Computed values

orthorhombic SrHfO3 (No. 62), on the r2SCAN structure / r2SCAN with spin-orbit coupling / calculated band gap: 4.67 eV; vs expt.: SrHfO3 (Pnma): band gap 6.1 eV (film, spectroscopic ellipsometry)
Ba2HgS5 (No. 62) / rVV10 / lattice constant a: 12.300 Å / lattice constant b: 8.676 Å / lattice constant c: 8.400 Å; vs expt.: a = 12.19, b = 8.677, c = 8.371 Å (293 K, diffraction, on the paper's own axes)
lacunar spinel GaV4Se8 (No. 216) / r2SCAN+D3 / volume: 20.0 Å³/atom; vs expt.: volume 20.02 Å³/atom (diffraction)
Cs2CdGe3Se8 (No. 19) / PBE / lattice constant a: 7.898 Å / lattice constant b: 13.832 Å; vs expt.: a = 7.705, b = 12.682, c = 17.821 Å (293 K, diffraction, on the paper's own axes)
CePt2 (No. 227) / PBE+D3 / net moment: 0.24 μB/atom
PbCl2-type BaI2 / vdW-DF2 / energy of formation: -1.93 eV/atom; vs expt.: formation enthalpy -602 kJ/mol (298 K)
Ba4Ge3S9Cl2 (No. 173) / LAK / energy of formation: -1.64 eV/atom
scheelite-type CaMoO4 (I41/a) / PBEsol, at 300 K with vibrations, on the crystal relaxed again in that / volume: 13.0 Å³/atom; vs expt.: volume 12.99 Å³/atom (298 K, diffraction)
D022 VNi3 / HSEsol / spin moment of V: 0.59 μB / spin moment of Ni: 0.30 μB
alpha-MnSO4 / r2SCAN / volume: 12.1 Å³/atom; vs expt.: volume 12.09 Å³/atom (diffraction)
jalpaite (Ag3CuS2) / revPBE+D3 / volume: 16.8 Å³/atom; vs expt.: volume 18.41 Å³/atom (diffraction)
BaHgS2 (No. 26) / HSE06 / lattice constant a: 4.241 Å / lattice constant b: 14.502 Å / lattice constant c: 7.404 Å; vs expt.: a = 4.217, b = 14.409, c = 7.335 Å (296 K, diffraction, on the paper's own axes)
FeB-type YNi / LDA / lattice constant a: 6.906 Å / lattice constant b: 4.080 Å / lattice constant c: 5.284 Å; vs expt.: a = 7.156, b = 4.124, c = 5.515 Å (diffraction, on the paper's own axes)
NaCl-type GdN / vdW-DF-cx / energy of formation: -1.78 eV/atom; vs expt.: formation enthalpy -331 kJ/mol (rock salt)
TiFe (Pm-3m) / rev-vdW-DF2 / net moment: 0.00 μB/atom
KI (Fm-3m) / PBE+D3 / energy of formation: -1.52 eV/atom; vs expt.: formation enthalpy -327.9 kJ/mol (compiled standard enthalpy)